crystal & space group & case & theory & remark & work function [eV] & expt. \\
\hline
TaSe$_2$ & P6$_3$/mmc & sheet, number of layers: 3 & DFT-LDA & - & 5.5 & TaSe2 (P63/mmc): work function 5.5 eV (film, 4 layers, in-situ ultraviolet photoemission) \\
BiMn & - & (10-10) film, ~11 Å thick & WC & - & 4.3 & - \\
ordered NbAs$_{0.5}$P$_{0.5}$(010) surface & Imm2 & 5.1 Å thick layer & DFT (PBE) & - & 4.4 & - \\
marcasite FeTe2 & Pnnm & (010) surface, 6.2 Å film & DFT (PBE) & doubtful & 4.8 & - \\
fcc Ag(001) surface & - & 10.1 Å thick layer & DFT (PBEsol) & - & 4.3 & work function 4.64 eV (fcc, single crystal, (001) face) \\
C40 TaSi$_2$(0001) surface & P6$_4$22 & 8.7 Å thick layer & r2SCAN+rVV10 & - & 4.2 & TaSi2 (P6222): work function 4.71 eV (298 K) \\
C49 TiSi2 & Cmcm & (001) surface, 3.6 Å film & DFT (PBE) & - & 4.3 & TiSi2 (Fddd): work function 4 eV (approximate mid-value of reported values) \\
TaAsBr & R3m & sheet, number of layers: 4 & r2SCAN meta-GGA & doubtful & 4.0 & - \\
Al$_9$Ir$_2$(001) surface & P2$_1$/c & 8.7 Å thick layer & r2SCAN meta-GGA & - & 4.4 & - \\
W$_3$GeSi$_5$(100) surface & Fmm2 & 9.1 Å thick layer & PW91 & - & 4.4 & - \\
fct PtFe(110) surface & - & 7.6 Å thick layer & DFT (PBE) & - & 4.9 & - \\
GaRu$_3$(0001) surface & P6$_3$/mmc & 4.4 Å thick layer & BLYP & - & 4.3 & - \\
TaNbW2S8 & - & sheet & DFT (PBE) & - & 5.9 & - \\
Zr2CS MAX phase & P63/mmc & (11-20) surface, 6.8 Å film & DFT (PBEsol) & - & 3.4 & - \\
3R-NbS2 & R3m & sheet, 4 layers & PBE+D3(BJ) & - & 6.1 & - \\
B2 TiRu(110) surface & Pm$\bar{3}$m & 17.2 Å thick layer & DFT (PBEsol) & - & 4.5 & - \\
SnFe$_3$(0001) surface & P6$_3$/mmc & 4.3 Å thick layer & DFT (PBEsol) & - & 4.6 & - \\
LuB$_2$ & - & (11-20) film, t ≈ 10 Å, outermost Lu atoms replaced with Y & DFT (PBEsol) & - & 3.0 & - \\
Ga$_3$Pt$_2$(0001) surface & P$\bar{3}$m1 & 15.7 Å thick layer & DFT (PBEsol) & - & 4.5 & - \\
WSi$_2$ & - & (110) film, t ≈ 11 Å, outermost W atoms replaced with Ta & SCAN & - & 3.8 & - \\
ordered TiSi$_{0.5}$Ge$_{0.5}$(010) surface & P$\bar{6}$m2 & 7.0 Å thick layer & DFT (PBE) & - & 3.4 & - \\
WSeTe & - & neutral W vacancy defect in a sheet, 36 atoms/cell & DFT (PBEsol) & doubtful & 4.9 & - \\
rock-salt SnAs(001) surface & - & 17.2 Å thick layer & DFT (PBE) & - & 4.3 & - \\
Zr$_2$CN(10$\bar{1}$0) surface & R$\bar{3}$m & 4.7 Å thick layer & DFT (PBEsol) & - & 4.1 & - \\
MoHfP$_2$(010) surface & Imm2 & 8.6 Å thick layer & DFT (PBEsol) & - & 4.6 & - \\
LaNiZnSi & Cmmm & (100) surface, 6.2 Å film & DFT (PBE) & - & 3.7 & - \\
TiHfN(010) surface & Cmmm & 7.5 Å thick layer & DFT (PBEsol) & - & 3.6 & - \\
Ga$_2$Ca & - & (10-10) film, ~8 Å thick & DFT-LDA & - & 4.7 & - \\
3R-TaS$_2$ & - & sheet, number of layers: 5 & PBE+D3(BJ) & - & 6.0 & TaS2 (P63/mmc): work function 5.6 eV \\
NbSe$_2$ & P6$_3$/mmc & sheet, 1 layer thick & rVV10 & - & 5.6 & NbSe2 (P63/mmc): work function 5.9 eV \\
Co2FeAl & Fm-3m & (110) surface, 8.0 Å film & WC & - & 4.6 & - \\
Li2Ga & Cmcm & (010) surface, 14.0 Å film & DFT-LDA & - & 3.7 & - \\